Formula	Space group	Case	expt.	Functional	Result
NaS<sub>3</sub>SeTeY<sub>3</sub>	No. 174	-	-	DFT-PBEsol	formation energy -1.3 eV/atom
Nb4Ir3P8	P-4m2	-	-	DFT-PBEsol	density of states within about 0.4 eV of the Fermi level 0.444 states/eV per atom
MoSe<sub>4</sub>Ta	No. 187	-	-	PBE+D3(BJ)	elastic constant C33 66.01 GPa; elastic constant C44 15.52 GPa; Drude plasma energy (mean over directions) 2.007 eV; Drude plasma energy (in the basal plane) 2.400 eV; Drude plasma energy (along c) 0.753 eV; resistivity times mean free path, ρλ (mean over directions) 31.77 10⁻¹⁶ Ω m²
TaHfC2	P-6m2	-	TaHfC2 (alloy, Fm-3m): Young's modulus 559.3 GPa	PET-OMat-S (machine-learned potential)	shear modulus (Hill average) 76.17 GPa; Young's modulus (Hill average) 204.7 GPa; elastic constant C11 279.9 GPa; elastic constant C12 232.6 GPa; elastic constant C13 102.2 GPa; elastic constant C33 546.4 GPa
In<sub>4</sub>SSe<sub>3</sub>	No. 156	-	-	PBE0@PBE	calculated smallest direct gap 1.745 eV
4H-SZn	No. 186	initialized in form 2 of P63mc	a = 3.814, c = 12.46 Å (4H); SZn (phase not stated): density 4 g/cm³ (pigment)	DFT-r2SCAN	density 4.136 g/cm³; mean distance to the nearest neighbour 2.333 Å; lattice constant a 3.808 Å; lattice constant c 12.46 Å; shortest distance from Zn to another atom 2.332 Å
Al<sub>5</sub>NbTi<sub>2</sub>	No. 25	(100) biaxial strain, ε = -1%	-	DFT-PBEsol	calculated band gap 0.0 eV
GaInN<sub>2</sub>	No. 115	-	-	DFT-PBE	lowest optical phonon at the zone centre (negative if imaginary) 143.4 cm⁻¹